Benchmark for C12H6N2O2S (P21/c)

Volume: calculated: PET-OMAD-S+D3(BJ) (machine-learned potential) 10.32 Å³/atom; r²SCAN+D3(BJ) 10.73 Å³/atom; HSE06+D3 11.06 Å³/atom; rVV10 10.69 Å³/atom; r²SCAN+D4 10.8 Å³/atom | expt.: 10.99 Å³/atom (120 K, diffraction)